First-principles data

HfTiWPd [P4mm], on the lattice of HfTiNbPd by DFT (PBEsol) -> density of electronic states g(E) within roughly 0.2 eV on either side of the Fermi level 0.702 states/eV per atom, Fermi-surface average of v_F 3.923 10⁵ m/s, unscreened plasma energy averaged over polarisation directions 4.562 eV, intraband plasma energy for polarisation parallel to the basal plane 4.937 eV, ħω_p,c 3.698 eV, ρ × λ (directional average) 11.27 10⁻¹⁶ Ω m²
Y2Ni6B [#225] by optB86b-vdW -> density of electronic states g(E) within roughly 0.2 eV on either side of the Fermi level 0.692 states/eV per atom
Sn2Cd2SeTe3 [R3m], on the lattice of Sn2Ge2SeTe3 by r2SCAN+rVV10+SOC -> density of electronic states g(E) within roughly 0.2 eV on either side of the Fermi level 0.198 states/eV per atom
SrAlPt2Ga4 [#38], constrained to the SrMgPt2Ga4 lattice by r2SCAN meta-GGA -> density of electronic states g(E) within roughly 0.2 eV on either side of the Fermi level 0.351 states/eV per atom
RhGa2In [#119] by DFT (PBEsol) -> density of electronic states g(E) within roughly 0.2 eV on either side of the Fermi level 0.624 states/eV per atom, Fermi-surface average of v_F 4.569 10⁵ m/s, unscreened plasma energy averaged over polarisation directions 5.176 eV, intraband plasma energy for polarisation parallel to the basal plane 5.588 eV, ħω_p,c 4.233 eV, ρ × λ (directional average) 10.33 10⁻¹⁶ Ω m²
anti-CdI2-type dititanium monoxide, uniaxial strain ∥ [1-100]: -2% by DFT-LDA -> density of electronic states g(E) within roughly 0.2 eV on either side of the Fermi level 0.367 states/eV per atom, Fermi-surface average of v_F 3.765 10⁵ m/s, ΔE vs. the undeformed cell 4.156 meV/atom, uniaxial stress (tension positive) -5.710 GPa
Ca2Mg3Ag [#166] by DFT-LDA (remark: doubtful) -> density of electronic states g(E) within roughly 0.2 eV on either side of the Fermi level 0.686 states/eV per atom
BaSc2Ag3 [P4/mmm] by DFT-LDA -> density of electronic states g(E) within roughly 0.2 eV on either side of the Fermi level 0.805 states/eV per atom
ZnGePAs [R3m], at 4 GPa by r2SCAN+SOC -> density of electronic states g(E) within roughly 0.2 eV on either side of the Fermi level 0.039 states/eV per atom
MgIrSb [#216] by r2SCAN meta-GGA -> density of electronic states g(E) within roughly 0.2 eV on either side of the Fermi level 0.566 states/eV per atom, Fermi-surface average of v_F 7.253 10⁵ m/s
SnReS2Se2 [P-6m2] by SCAN+rVV10 -> density of electronic states g(E) within roughly 0.2 eV on either side of the Fermi level 0.385 states/eV per atom
ZnNbF6 [#149], ε_biax = +2.4% in the (0001) plane by r2SCAN meta-GGA -> density of electronic states g(E) within roughly 0.2 eV on either side of the Fermi level 1.679 states/eV per atom, ΔE vs. the undeformed cell 3.410 meV/atom, mean in-plane stress σ_∥ (positive = tensile) 1.485 GPa
InZn [#12] by WC -> density of electronic states g(E) within roughly 0.2 eV on either side of the Fermi level 0.331 states/eV per atom, Fermi-surface average of v_F 13.70 10⁵ m/s, unscreened plasma energy averaged over polarisation directions 9.942 eV, ρ × λ (directional average) 7.690 10⁻¹⁶ Ω m²
FeV2S6 [C2/m] by MVS -> density of electronic states g(E) within roughly 0.2 eV on either side of the Fermi level 0.437 states/eV per atom
YNiB2 [Amm2], at 2 GPa by r2SCAN meta-GGA -> density of electronic states g(E) within roughly 0.2 eV on either side of the Fermi level 0.573 states/eV per atom, Fermi-surface average of v_F 2.834 10⁵ m/s
NaCdP [P-6m2] by DFT (PBEsol) -> density of electronic states g(E) within roughly 0.2 eV on either side of the Fermi level 0.040 states/eV per atom, modulus of rigidity (Hill average) 10.83 GPa, isotropic Young's modulus in the Voigt–Reuss–Hill (VRH) scheme 29.60 GPa, single-crystal elastic constant C11 106.5 GPa, single-crystal elastic constant C12 68.38 GPa, single-crystal elastic constant C13 4.54 GPa
SnGe3Pb6 [#119] by r2SCAN+rVV10+SOC -> density of electronic states g(E) within roughly 0.2 eV on either side of the Fermi level 0.141 states/eV per atom
TiNi4Ga [#216], constrained to the ZrNi4Ga lattice by HSE06 hybrid DFT -> density of electronic states g(E) within roughly 0.2 eV on either side of the Fermi level 0.509 states/eV per atom
indium metal [#139] by DFT (PBEsol) -> density of electronic states g(E) within roughly 0.2 eV on either side of the Fermi level 0.420 states/eV per atom, Fermi-surface average of v_F 15.85 10⁵ m/s, unscreened plasma energy averaged over polarisation directions 10.57 eV, intraband plasma energy for polarisation parallel to the basal plane 10.54 eV, ħω_p,c 10.61 eV, ρ × λ (directional average) 7.192 10⁻¹⁶ Ω m² [experiment: plasma energy 10.9 eV (unrestricted Drude plus two-Lorentz fit)]
HfIr [P4/mmm] by r2SCAN-L -> density of electronic states g(E) within roughly 0.2 eV on either side of the Fermi level 0.767 states/eV per atom, Fermi-surface average of v_F 4.779 10⁵ m/s
LaAuAl [#189], constrained to the LaNiAl lattice by r2SCAN meta-GGA (remark: doubtful) -> density of electronic states g(E) within roughly 0.2 eV on either side of the Fermi level 0.317 states/eV per atom
LaCo2Ga [R-3m] by HSE06 hybrid DFT -> density of electronic states g(E) within roughly 0.2 eV on either side of the Fermi level 0.409 states/eV per atom, spin polarization near the Fermi level -10.90 %, modulus of rigidity (Hill average) 32.62 GPa, isotropic Young's modulus in the Voigt–Reuss–Hill (VRH) scheme 84.81 GPa, single-crystal elastic constant C11 166.5 GPa, single-crystal elastic constant C12 44.58 GPa
VPd2 [#71], uniaxial strain ∥ [001]: -2.4% by HSE12s -> density of electronic states g(E) within roughly 0.2 eV on either side of the Fermi level 0.595 states/eV per atom, Fermi-surface average of v_F 5.628 10⁵ m/s, ΔE vs. the undeformed cell 3.391 meV/atom, uniaxial stress (tension positive) -3.801 GPa
Y4AsP2Se [P2/m] by WC -> density of electronic states g(E) within roughly 0.2 eV on either side of the Fermi level 0.219 states/eV per atom
C49 titanium disilicide [#63], ε_biax = +2% in the (100) plane by DFT-LDA -> density of electronic states g(E) within roughly 0.2 eV on either side of the Fermi level 0.261 states/eV per atom, ΔE vs. the undeformed cell 9.450 meV/atom, mean in-plane stress σ_∥ (positive = tensile) 5.425 GPa
Ti2VSi3 [#38], at a pressure of 8 GPa by DFT-LDA -> density of electronic states g(E) within roughly 0.2 eV on either side of the Fermi level 0.626 states/eV per atom
ZrCu3S4 [#215] by r2SCAN+SOC (remark: doubtful: the average over energy may be far from the value at the Fermi level itself, and can even change the other way) -> density of electronic states g(E) within roughly 0.2 eV on either side of the Fermi level 1.017 states/eV per atom
ZrAuIn [#186] by DFT (PBEsol) -> density of electronic states g(E) within roughly 0.2 eV on either side of the Fermi level 0.330 states/eV per atom, ΔE (vs. F-43m phase) 37.74 meV/atom
NbZn2 [P6/mmm] by HSE06 hybrid DFT -> density of electronic states g(E) within roughly 0.2 eV on either side of the Fermi level 0.255 states/eV per atom, Fermi-surface average of v_F 5.271 10⁵ m/s, modulus of rigidity (Hill average) 101.9 GPa, isotropic Young's modulus in the Voigt–Reuss–Hill (VRH) scheme 246.5 GPa, single-crystal elastic constant C11 266.7 GPa, single-crystal elastic constant C12 73.05 GPa
Ni3Sn [I4/mmm], -3% biaxial strain in the (110) plane, other dimensions held by r2SCAN meta-GGA -> density of electronic states g(E) within roughly 0.2 eV on either side of the Fermi level 0.550 states/eV per atom, Fermi-surface average of v_F 4.557 10⁵ m/s, ΔE vs. the undeformed cell 32.47 meV/atom, mean in-plane stress σ_∥ (positive = tensile) -14.93 GPa
SrMgZnAl2 [#44] by TPSS -> density of electronic states g(E) within roughly 0.2 eV on either side of the Fermi level 0.393 states/eV per atom
Cs2KPdCl5F [#8] by vdW-DF2 (remark: doubtful: the average over energy may be far from the value at the Fermi level itself, and can even change the other way) -> density of electronic states g(E) within roughly 0.2 eV on either side of the Fermi level 0.522 states/eV per atom